Compound & Space group & System & experiment & Theory & Remark & Result \\
\hline
PbHfS3 & R3c & (0001) biaxial strain, ε = -1.6% & - & HSE06 & - & computed direct gap E_g,dir 1.983 eV; orientationally averaged effective hole mass (harmonic average) 0.618 m0; energy relative to the unstrained structure 5.717 meV/atom; ⟨σ_∥⟩ (tension positive) -2.354 GPa \\
Tl2Te & P-3m1 & - & - & HSE06 & - & computed direct gap E_g,dir 0.888 eV \\
InGaS3 & P6_1 & - & band gap = 2.73 eV (imaging spectroscopic ellipsometry) & M06-2X & - & computed direct gap E_g,dir 5.766 eV \\
C4H12Cl2PtS2 & P21/c & at 0.5 GPa & - & ωB97X & - & computed direct gap E_g,dir 9.229 eV \\
C8H2F4O4 & C2/m & at p = 4.5 GPa & - & HSE06+D3 & - & computed direct gap E_g,dir 5.308 eV; orientationally averaged effective hole mass (harmonic average) 3.946 m0 \\
Be3Zn4S5Se2 & R3m & - & - & PBEsol & - & computed direct gap E_g,dir 2.615 eV \\
KSrHgSb & P-43m & - & - & PBEsol+D3 & - & computed direct gap E_g,dir 1.007 eV \\
LiAgAl2Sn2Se8 & Imm2 & - & - & evGW0@PBEsol & - & computed direct gap E_g,dir 0.708 eV; median of the optical transition energies 5.089 eV \\
Sr2HgAsSb & Cmc21 & -0.5% biaxial strain in the (001) plane & - & evGW0@r2SCAN & - & computed direct gap E_g,dir 0.364 eV \\
BaTaSbO6 & P312 & - & - & LDA & - & computed direct gap E_g,dir 2.647 eV \\
BeCdSi2As4 & I-4 & - & - & HSE06 & - & computed direct gap E_g,dir 1.874 eV \\
Sr5Bi2OTe & P4/mmm & at 4.5 GPa & - & DD-PBE0 & - & computed direct gap E_g,dir 1.006 eV \\
Mg2CdZnTe4 & Cm & - & - & GW (G0W0 from HSE06) & - & computed direct gap E_g,dir 2.932 eV \\
Sc4N2Te3 & Pnma & under uniaxial strain of +3% in the [100] direction & - & LDA & - & computed direct gap E_g,dir 0.857 eV \\
RbKCdO2 & I4mm & (001) biaxial strain, ε = -1.5% & - & HSE06 & - & computed direct gap E_g,dir 2.990 eV; median of the optical transition energies 7.941 eV; energy relative to the unstrained structure 1.570 meV/atom; ⟨σ_∥⟩ (tension positive) -0.617 GPa \\
Ta4Co5P5 & I-4 & at p = 4 GPa & - & HSE06 & - & computed direct gap E_g,dir 2.010 eV \\
Mg2SSe & I4_1/amd & - & - & evGW0@r2SCAN & - & computed direct gap E_g,dir 3.930 eV \\
Y2C3N6 & C2/m & - & - & PBEsol & - & computed direct gap E_g,dir 2.546 eV \\
FeSbO4 & I41md & - & - & HSE03 & - & computed direct gap E_g,dir 2.875 eV; largest single-site spin moment (m_max) 4.165 μ_B \\
HfSnS3Se & Cm & -2.4% uniaxial strain along [010], other dimensions held & - & HSE06+D3(BJ) & doubtful & computed direct gap E_g,dir 1.164 eV \\
SrCF & C2/m & -3% biaxial strain in the (001) plane & - & GW (G0W0 from HSE06) & - & computed direct gap E_g,dir 6.929 eV \\
C8H12S4 & P-1 & - & - & DD-RSH-CAM & - & computed direct gap E_g,dir 4.505 eV \\
Ga5As2Sb3 & I-4m2 & under uniaxial strain of +0.8% in the [110] direction & - & evGW0@r2SCAN & - & computed direct gap E_g,dir 0.925 eV \\
LiF2H & R-3m & +4.5% biaxial strain in the (11-20) plane, other dimensions held & - & GW (G0W0 from PBEsol) & - & computed direct gap E_g,dir 12.32 eV \\
C7H5BrO2 & P2_1 & - & - & HSE06+D3(BJ) & - & computed direct gap E_g,dir 3.118 eV \\
Ca8Te3SeH8 & C2/m & on the lattice of Sr8Te3SeH8 & - & HSE06 & - & computed direct gap E_g,dir 1.918 eV \\
Ca2HfTiO6 & I4/m & at p = 6 GPa & - & LDA+U & - & computed direct gap E_g,dir 3.367 eV \\
KCuF6 & R-3 & - & - & HSE06 & doubtful: two programs disagree under PBEsol & computed direct gap E_g,dir 2.845 eV; Poisson's ratio ν_H in the Hill approximation 0.317 \\
Cu2GaAlSe4 & Aem2 & on the lattice of Cu2InAlSe4 & - & HSE06 & - & computed direct gap E_g,dir 0.677 eV \\
RbVOCl4 & C2 & - & - & HSE06+D3(BJ) & - & computed direct gap E_g,dir 2.571 eV \\
Ba3As2Sb & P-62m & (10-10) biaxial strain, ε = -1.2% & - & r²SCAN & - & computed direct gap E_g,dir 0.664 eV \\
ScAg3As2O8 & C2/m & (100) biaxial strain, ε = +1.6% & - & HSE06 & - & computed direct gap E_g,dir 2.893 eV; energy relative to the unstrained structure 2.268 meV/atom; ⟨σ_∥⟩ (tension positive) 1.858 GPa \\